First-principles data

Measurements on Gd2Ge2O7 (phase not stated) find a refractive index of 1.922. HSE06, on the structure from r2SCAN, of the electrons alone, at long wavelengths predicts that Gd2Ge2O7 [Fd-3m] has a birefringence of 0.000 and a refractive index of 2.014.
In the lab, SiO2 (P3121) shows a volume of 12.58 Å³/atom (diffraction). r2SCAN predicts that beta-cristobalite silicon dioxide [I-42d] has a volume of 15.0 Å³/atom.
r2SCAN+U gives Sr2Cu2O5 [Pnma] a shear modulus of 29 GPa and a Young's modulus of 78 GPa.
r2SCAN predicts that Ti4ReN2 [I4/mmm] has a volume of 12.3 Å³/atom.
r2SCAN+U gives Fe2Pt2O7 [C2/c] a largest atomic moment of 3.83 μB, a magnetisation of 0.00 T and a lead of parallel spins over the best other order of -56 meV per magnetic atom.
a calculation of effective masses (r2SCAN on HSE06's structure, without spin-orbit coupling) predicts that Ti3SnO8 [P-4m2] has an electrons' distance to the next band at their edge of 0.33 eV, a holes' least distance to the next band, among the states near their edge of 0.00 eV, a hole mass in the lightest direction of 3.43 mₑ, a hole mass in the heaviest direction of 3.62 mₑ, a distance from the holes' edge to the other spin's of 0.00 eV and a holes' distance to the next band at their edge of 0.10 eV.
HSE06 predicts that MnGe7O16 [Cmmm] has a volume of 9.3 Å³/atom.
HSE06 gives YSbO3 [R-3] a calculated band gap of 4.38 eV.
PBEsol gives CaN4 [Pnma] a bulk modulus of 60 GPa.
r2SCANh, of the electrons alone, at long wavelengths predicts that rhombohedral lanthanum tungsten nitride has a birefringence of 0.412 and a refractive index of 3.218.
a symmetry test for piezoelectricity gives rock-salt manganese monosulfide a largest harvesting figure e31,f²/ε of 0.0 GPa, a hydrostatic piezoelectric coefficient of 0.0 pC/N, a largest piezoelectric shear coefficient of 0.0 pC/N and a largest coupling of a shear thickness vibration of 0.0 %.
r2SCAN predicts that Mn5Ni2Bi4 [F-43m] has a net moment of 2.04 μB/atom.
r2SCAN gives Co3Ru [P-6m2] a bulk modulus of 241 GPa.
r2SCAN+U predicts that Mg4VO5 [I4/m] has a shear modulus of 129 GPa and a Young's modulus of 309 GPa.
r2SCAN predicts that CuSi2 [Fm-3m] has an energy of formation of 0.26 eV/atom.
r2SCAN predicts that ordered Hf1.5Ti0.5Ni [Fd-3m] has a density of 11.43 g/cm³, an energy above competing phases of 44 meV/atom, a cohesive energy of 5.81 eV/atom and a states at Fermi level of 0.80 per eV per atom.